Computed values

Q: What does r2SCAN give for Ba3Sr2B3O9Cl (C2221) (spin-restricted)?
A: The bulk modulus is 70 GPa.

Q: What does r2SCAN give for TiPd6BaSe2S6 (R-3)?
A: The bulk modulus is 101 GPa.

Task: estimate the r2SCAN+rVV10 result for Cd33Br64 (R-3).
Answer: bulk modulus 47 GPa

Task: estimate the r2SCAN result for Al2CdGeP4 (I-4).
Answer: bulk modulus 83 GPa

Q: What does PBEsol give for MnFe4N5 (I-4m2)?
A: The bulk modulus is 296 GPa.

Task: estimate the r2SCAN result for T2-MgAl2C2 (P-3m1).
Answer: bulk modulus 144 GPa

Task: estimate the r2SCAN result for Be4CaCN2 (P-3m1).
Answer: bulk modulus 169 GPa

Task: estimate the r2SCAN result for AlFe24Ti6Si17 (Immm).
Answer: bulk modulus 261 GPa

Q: What does r2SCAN give for TaGdO4 (P21/c)?
A: The bulk modulus is 154 GPa.

Q: What does r2SCAN+rVV10 give for Pd3HgTe4 (P-3m1)?
A: The bulk modulus is 56 GPa.

Task: estimate the r2SCAN result for ordered MgHf0.5Zr0.5O3 (R3).
Answer: bulk modulus 158 GPa

Q: What does r2SCAN+rVV10 give for As2Po2Te (R-3m)?
A: The bulk modulus is 39 GPa.

Q: What does r2SCAN give for ordered Cd0.2Zn0.8Te (I-4m2)?
A: The bulk modulus is 48 GPa.

Task: estimate the r2SCAN result for ordered Fe2AlGe0.5Si0.5 (P1).
Answer: bulk modulus 147 GPa

Q: What does r2SCAN give for PtCr3 (Pm-3n)?
A: The bulk modulus is 122 GPa.

Q: What does r2SCAN give for Fe4LuP2 (P42/mnm)?
A: The bulk modulus is 138 GPa.

Task: estimate the PBEsol result for ThZr5Ni2 (Amm2).
Answer: bulk modulus 105 GPa

Task: estimate the r2SCAN result for scheelite-type SrMoO4 (I41/a).
Answer: bulk modulus 73 GPa
Experimentally, it has a bulk modulus of 73 GPa (from elastic constants compiled in Landolt-Börnstein).

Task: estimate the r2SCAN+U result for CuFeRh2O5 (P63/mmc).
Answer: bulk modulus 204 GPa

Q: What does r2SCAN give for Li3HTeO5 (P-1)?
A: The bulk modulus is 57 GPa.

Task: estimate the r2SCAN result for Fe10Ni7O24 (P3m1).
Answer: bulk modulus 175 GPa

Task: estimate the r2SCAN result for NiCo2Fe3 (P4/mmm).
Answer: bulk modulus 194 GPa

Q: What does r2SCAN+rVV10 give for VAlO4 (P3121)?
A: The bulk modulus is 18 GPa.

Q: What does r2SCAN give for NaSr3RuO6 (R-3c)?
A: The bulk modulus is 104 GPa.